Na6ZnSe4 (P63mc): theory against experiment

Lattice constant c: calculated: DFT-PBEsol 7.094 Å; DFT-r2SCAN 7.143 Å | lab: 7.154 Å (300 K, powder XRD)
Band gap: calculated: r²SCAN+D3(BJ) 2.30 eV; DFT-r2SCAN 2.31 eV; DFT-PBE 1.73 eV; HSE06@PBE 2.61 eV; DFT (LDA) 1.52 eV; r²SCAN+rVV10 2.21 eV; DFT-PBEsol 1.61 eV | lab: 3.0 eV (powder, diffuse reflectance)
Lattice constant a: calculated: DFT-PBEsol 9.277 Å; DFT-r2SCAN 9.261 Å | lab: 9.311 Å (300 K, powder XRD)